compound & symmetry & case & experimental value & theory & calculated least direct gap [eV] \\
\hline
rutile germanium dioxide & - & - & band gap 4.68 eV (rutile, 10 K, optical absorption) & PBE0 & 4.55 \\
chalcopyrite copper gallium sulfide & #122 & using the r²SCAN-relaxed structure & band gap 2.53 eV (chalcopyrite, 298 K, direct) & HISS & 2.73 \\